DFT results

Task: estimate the r2SCAN+rVV10 result for YNaTe₄ [#125].
Answer: formation enthalpy -1.02 eV atom⁻¹

Task: estimate the HSE06 result for BaMg2In6O12 [P-6].
Answer: formation enthalpy -1.86 eV atom⁻¹

Task: estimate the r2SCAN result for Cu₈YLi₃ [#160].
Answer: formation enthalpy -0.10 eV atom⁻¹

Task: estimate the HSE06 result for Ga₅P₃Te₃ [#25].
Answer: formation enthalpy -0.43 eV atom⁻¹

Task: estimate the r2SCAN+rVV10 result for AlW₂Si₃ [#99].
Answer: formation enthalpy -0.28 eV atom⁻¹

Task: estimate the HSE06 result for La17LuSc6O36 [P1].
Answer: formation enthalpy -3.57 eV atom⁻¹

Task: estimate the HSE06 result for GaAg₁₆Y₁₅Se₃₂ [#1].
Answer: formation enthalpy -1.35 eV atom⁻¹

Task: estimate the r2SCAN result for B1 calcium polonide.
Answer: formation enthalpy -1.64 eV atom⁻¹

Q: What does r2SCAN give for In₂SbP [#122]?
A: The formation enthalpy is -0.29 eV atom⁻¹.

Task: estimate the r2SCAN+U result for Ho8Cr7WO32 [I222].
Answer: formation enthalpy -2.85 eV atom⁻¹

Task: estimate the r2SCAN result for B2 PdSc.
Answer: formation enthalpy -0.91 eV atom⁻¹
Measurements on it find a formation enthalpy of -179 kJ/mol.

Task: estimate the r2SCAN result for ZnTb₄Si₃ [#44] (spin-restricted).
Answer: formation enthalpy -0.80 eV atom⁻¹

Q: What does HSE06 give for SnTbO₃Cl [#12]?
A: The formation enthalpy is -2.45 eV atom⁻¹.

Task: estimate the r2SCAN+rVV10 result for Sc₃PbTe₂ [#71].
Answer: formation enthalpy -1.09 eV atom⁻¹

Task: estimate the r2SCAN result for GaCrB₂O₆ [#148].
Answer: formation enthalpy -2.43 eV atom⁻¹

Q: What does HSE06+D3 give for Sb4As2S3 [P-3m1]?
A: The formation enthalpy is -0.07 eV atom⁻¹.

Task: estimate the r2SCAN result for tetragonal silver thiogallate.
Answer: formation enthalpy -0.63 eV atom⁻¹
Experimentally, it has a formation enthalpy of -302.8 kJ/mol (298 K, EMF).

Q: What does r2SCAN+rVV10 give for Sn₄Se₄Br [#87]?
A: The formation enthalpy is -0.47 eV atom⁻¹.

Q: What does r2SCAN give for CuRh₂Zr [#123]?
A: The formation enthalpy is -0.65 eV atom⁻¹.

Task: estimate the r2SCAN+rVV10 result for Gd6Zn23 [Fm-3m].
Answer: formation enthalpy -0.34 eV atom⁻¹

Q: What does r2SCAN give for VNi2Pt [P4/mmm]?
A: The formation enthalpy is -0.32 eV atom⁻¹.

Q: What does r2SCAN give for Ca4MnO6 [R-3c]?
A: The formation enthalpy is -2.95 eV atom⁻¹.

Q: What does r2SCAN give for TiCoNi2 [P4/mmm]?
A: The formation enthalpy is -0.34 eV atom⁻¹.

Task: estimate the r2SCAN result for GaTi₃N [#221].
Answer: formation enthalpy -1.07 eV atom⁻¹

Q: What does r2SCAN+rVV10 give for MgCu₂SiS₄ [#121]?
A: The formation enthalpy is -0.85 eV atom⁻¹.

Q: What does r2SCAN+U give for MgGa8V7O24 [P-3m1]?
A: The formation enthalpy is -2.32 eV atom⁻¹.

Task: estimate the PBEsol result for La3Ga5SnO14 [P321].
Answer: formation enthalpy -2.46 eV atom⁻¹

Q: What does r2SCAN+rVV10 give for GaZnSbTe [#160]?
A: The formation enthalpy is -0.34 eV atom⁻¹.

Task: estimate the r2SCAN result for Ga₂CdGeO₆ [#146].
Answer: formation enthalpy -1.79 eV atom⁻¹

Task: estimate the r2SCAN result for ZnGa2SiAs4 [I-42m].
Answer: formation enthalpy -0.37 eV atom⁻¹

Task: estimate the r2SCAN result for CdGe2O5 [P-1].
Answer: formation enthalpy -1.69 eV atom⁻¹

Task: estimate the r2SCAN+rVV10 result for Cu₂PbS₂ [#62].
Answer: formation enthalpy -0.37 eV atom⁻¹